{"formula": "Mn₂IrPd", "sg": "C2/m, no. 12", "case": "ε_biax = +1% in the (001) plane", "xc": "DFT-PBE", "average DOS within approximately ±0.4 eV of the Fermi level [states/eV per atom]": 0.957, "maximum local spin moment [μ_B]": 3.190}
{"formula": "Ge", "sg": "C2/m, no. 12", "case": "pressurized to 1.5 GPa", "xc": "revTPSS", "average DOS within approximately ±0.4 eV of the Fermi level [states/eV per atom]": 0.412}
{"formula": "La₂C₃", "sg": "I-43d, no. 220", "case": "ε_biax = +1.6% in the (001) plane", "xc": "DFT-PBE", "average DOS within approximately ±0.4 eV of the Fermi level [states/eV per atom]": 0.671, "energy difference ΔE with respect to the unstrained lattice [meV atom⁻¹]": 4.779, "mean in-plane stress (negative in compression) [GPa]": 2.756}
{"formula": "CoAgAl₂", "sg": "P4/mmm, no. 123", "case": "spin polarisation off", "xc": "DFT (LDA)", "average DOS within approximately ±0.4 eV of the Fermi level [states/eV per atom]": 0.475, "energy difference ΔE relative to the calculation started from ferromagnetic (FM) order [meV per Co atom]": 4.31}
{"formula": "Ru₅Co₃Al₈", "sg": "Pmmm, no. 47", "xc": "DFT-PBEsol", "average DOS within approximately ±0.4 eV of the Fermi level [states/eV per atom]": 0.613}
{"formula": "Fe2NiB3", "sg": "Cmcm", "case": "-4.5% biaxial strain in the (001) plane", "xc": "DFT (LDA)", "average DOS within approximately ±0.4 eV of the Fermi level [states/eV per atom]": 0.536, "maximum local spin moment [μ_B]": 0.000}
{"formula": "VMoO₅", "sg": "P4/n, no. 85", "case": "ε_biax = -2.4% in the (001) plane", "measured": "unstrained VMoO5 (P4/n): ordered moment 0.41 μB (for V, 2 K, neutron powder diffraction)", "xc": "rev-vdW-DF2", "average DOS within approximately ±0.4 eV of the Fermi level [states/eV per atom]": 0.169, "spin polarization near the Fermi level [%]": 33.01, "maximum local spin moment [μ_B]": 0.758, "energy difference ΔE with respect to the unstrained lattice [meV atom⁻¹]": 4.442, "mean in-plane stress (negative in compression) [GPa]": -1.966}
{"formula": "MnTe", "sg": "Fm-3m", "case": "no spin", "xc": "DFT-PBE", "average DOS within approximately ±0.4 eV of the Fermi level [states/eV per atom]": 2.829, "energy relative to the FM-initialized state [meV per Mn atom]": 1598}